Task: estimate the GGA-PBEsol result for vanadium incorporated on the W sublattice (site 2 of 3) in ordered W0.5Mo0.5Si2 (space group P2) (1 in every 6 substituted).
Answer: lattice parameter a 4.584 Å, b-axis length 6.547 Å, c lattice constant 7.944 Å, doped-site bond distance d_avg, averaged over the 10 nearest neighbours 2.578 Å and change in average atomic volume -0.522 %

Task: estimate the PBE+D3(BJ) result for rhombohedral Sb2Se3.
Answer: lattice parameter a 4.020 Å, c lattice constant 28.02 Å, density ρ 6.105 g/cm3, mean nearest-neighbour (NN) spacing 2.833 Å and avg. interlayer spacing 9.339 Å
As measured, Sb2Se3 (R-3m) has a = 4.02 Å (film, 15 nm, RHEED). As measured, Sb2Se3 (orthorhombic, Pnma) has a density of 5.81 g/cm³.